Calculated properties

| Crystal | Space group | Case | Method | Remark | Result | experimental value |
|---|---|---|---|---|---|---|
| Nb2RuIrO8 | Cmmm, No. 65 | - | SevenNet-0 (machine-learned potential) | - | volume per atom 11.6 Å³/atom | - |
| rock-salt titanium(III) nitride | Fm-3m, No. 225 | - | DFT (LDA) | - | bulk modulus B0 324 GPa | bulk modulus = 318 GPa (rock-salt) |
| MgW | Cmmm, No. 65 | biaxially strained by +1.5% in the (001) plane, cell otherwise fixed | DFT (PBEsol) | - | average nearest-neighbor distance 2.738 Å; shortest Mg–X distance (X in the first shell) 2.738 Å; distance from Mg to its farthest first-shell neighbor 3.394 Å | - |
| rock-salt nickelous oxide | - | keeping the MnO lattice | LAK | - | net spin moment 1.00 μB per atom | - |
| cubic perovskite KMgF3 | Pm-3m | +1.2% biaxial strain in the (001) plane | PBE0@PBE | - | calculated minimum vertical band gap 10.13 eV | - |
| Cu2TlSe2 | I4/mmm, No. 139 | - | vdW-DF-cx | - | enthalpy of formation -0.20 eV per atom | formation enthalpy = -118.6 kJ/mol (298 K, EMF of cells with a Cu+ solid electrolyte) |
| ScBi2FeO6 | R3 | - | PET-OMat-S (machine-learned potential) | - | lowest zone-center optical phonon frequency (negative if imaginary) 82.03 cm^-1 | - |
| InY2AlN4 | P3m1, No. 156 | -0.5% (0001) biaxial strain | DFT (PBEsol) | - | calculated Eg 1.16 eV | - |
| HfZr2S6 | P-3m1, No. 164 | - | DFT (PBE) | doubtful: it includes the strain energy of another functional's geometry | enthalpy of formation -1.32 eV per atom | - |
| CrOCl | - | sheet | revPBE | - | calculated Eg 0.87 eV | - |
| PbZrO3 (lead(II) zirconate) | Amm2, No. 38 | -1% (001) biaxial strain | DFT (PBE) | - | distance from Zr to its farthest first-shell neighbor 2.246 Å; strain component in the direction normal to (001) 0.946 % | - |
| KCuZrS3 | Cmcm, No. 63 | - | B3LYP | - | calculated Eg 1.93 eV | optical gap = 1.4 eV (at an unstated temperature, by diffuse reflectance, on a powder) |